formula  space group  system  experiment  theory  remark  result
NbIrCu4  F-43m  neutral Cu-on-Ir antisite, 24-atom cell, from the pure elements  -  HSE06  doubtful: it includes the strain energy of another functional's geometry  formation energy 1.90 eV
CoNi  R$\bar{3}$m, no. 166  cobalt-site copper (CuCo), 12.5% Cu doping  -  r2SCAN  -  density of states within about 0.4 eV of the Fermi level 0.996 states/eV per atom; spin polarisation near the Fermi level -70.87 %; net spin moment of the cell 18.63 μB; largest spin moment on one atom 1.940 μB
Ag$_2$SiAs$_2$  I$\bar{4}$2d, no. 122  (110)-oriented surface, 7.2 Å thick  -  HSE06  -  theoretical smallest direct gap 1.521 eV
CaMg$_5$La$_2$  I4/mmm, no. 139  -  -  r2SCAN+SOC  doubtful: it includes the strain energy of another functional's geometry  formation energy -0.08 eV per atom
CrAlF$_6$  R$\bar{3}$, no. 148  -  -  PBEsol  -  largest spin moment on one atom 2.502 μB
W3ReSSe7  Pm  N substituting for Se (site 5 of 7), 7.14% N  -  HSE06  doubtful  net spin moment of the cell 0.556 μB
rock salt VN  -  -  VN (Fm-3m): bulk modulus = 268 GPa (single crystal, film, Voigt-Reuss-Hill average of measured single-crystal elastic constants)  PBEsol  -  bulk modulus 345 GPa
Y2Pt9Sb  P4/mmm  Ti substituting for Y, 1 in 4  -  TM  -  density of states within about 0.4 eV of the Fermi level 0.467 states/eV per atom
Co$_2$Pt$_2$Ni$_7$  C2/m, no. 12  -  -  r2SCAN  -  shortest distance between two atoms 2.400 Å
La2AgBi  P4/mmm  neutral La vacancy, 32-atom cell  -  r2SCAN+SOC  -  density of states within about 0.4 eV of the Fermi level 0.809 states/eV per atom
AgNCO  Cmcm  Cl substituting for O, 8.33% Cl  undoped AgNCO (Cmcm): optical gap = 4.0 eV (optical)  HISS  -  theoretical widest gap near the Fermi level 3.164 eV; theoretical gap between filled and empty levels 0.265 eV; largest spin moment on one atom 0.274 μB
NiPtSi$_2$  Pmn2$_1$, no. 31  -  -  r2SCAN  -  mean distance from Pt to its 10 nearest neighbours 2.590 Å
HCrO$_2$  Pc, no. 7  chromium-site nickel (NiCr), 1 in every 12 substituted  -  PBEsol  -  lattice constant a 2.877 Å; lattice constant b 4.316 Å; lattice constant c 5.633 Å; mean distance from the doped site to its 6 nearest neighbours 2.017 Å; change in volume per atom -0.301 %
MgFeCr$_3$AlO$_8$  R3m, no. 160  neutral interstitial hydrogen ($\mathrm{H_{i}}$), cell size N$_{atoms}$ = 28  -  TM  not the ground state  density of states within about 0.4 eV of the Fermi level 0.203 states/eV per atom; spin polarisation near the Fermi level -99.52 %; net spin moment of the cell 25 μB; largest spin moment on one atom 3.337 μB
InGa$_4$NAs$_4$  Cm, no. 8  (010)-oriented surface, 7.8 Å thick  -  r2SCAN  -  surface energy 0.51 J/m²
K$_3$CuC$_4$N$_4$  R3c, no. 161  neutral copper vacancy (VCu), cell size N$_{atoms}$ = 48  -  PBEsol  -  net spin moment of the cell 1 μB; largest spin moment on one atom 0.226 μB